Computed values

Bi2S3 (space group R-3m)
functional: r2SCAN+rVV10
volume: 26.2 Å³ per atom
observed: Bi2S3 (Pnma): volume = 24.91 Å³/atom (diffraction)

Sc2MgIr2Sb2 (space group I-42d), (101) surface
functional: r2SCAN
surface energy: 1.17 J/m²

Sr3LuBi3 (space group R3c)
functional: r2SCAN+rVV10
formation energy: -1.09 eV per atom

GaGePSi (space group R3m, no. 160), temperature: 300
functional: Boltzmann equation in the hybrid HSE06
mean lattice thermal conductivity in HSE06 at 300 K: 82.7 W/(m K)
lattice thermal conductivity in its worst direction at 300 K by the Boltzmann equation in HSE06: 81.72 W/(m K)
ratio of the best direction's lattice thermal conductivity to the worst's at 300 K by the Boltzmann equation in HSE06: 1.04
mean width of the phonons, as a share of their frequency, at 300 K by the Boltzmann equation in HSE06: 0.36 %
share of the lattice thermal conductivity that is tunnelling between modes at 300 K by the Boltzmann equation in HSE06: 0.18 %

As2CaGe (space group I-42d, no. 122)
functional: r2SCAN+rVV10
volume: 25.1 Å³ per atom

As3GeNaSi2 (space group P63, no. 173)
functional: r2SCAN, for one domain at 0 K
size of the longitudinal piezoelectric coefficient d along c: 13.5 pC/N

LiScTi2O6 (space group R3)
functional: r2SCAN
computed band gap: 3.71 eV

Au2CdS4Sn (space group C2/m, no. 12)
functional: r2SCAN
volume: 23.9 Å³ per atom

MgNi (space group Fd-3m, no. 227)
functional: r2SCAN
density: 4.67 g/cm³
energy above competing phases: 8 meV/atom
cohesive energy: 3.32 eV/atom
states at Fermi level: 0.72 per eV per atom

tungsten(VI) oxide (space group R-3c, no. 167)
functional: r2SCAN
density: 7.36 g/cm³
energy above competing phases: 40 meV/atom
observed: WO3 (P21/c): density = 7.16 g/cm³

Cs3CuSi4 (space group Pmmn)
functional: HSE06
computed least direct gap: 1.70 eV
computed band gap with spin-orbit coupling: 1.61 eV
density: 3.45 g/cm³
energy above competing phases: -16 meV/atom

Ge2N8Ti5 (space group Cmmm, no. 65)
functional: r2SCAN, for the best-conducting or the mean polarisation
remark: above a zero of ε1 at 1.99 eV that is too damped to count
energy of the lowest plasmon for the best-conducting or the mean polarisation: 13.35 eV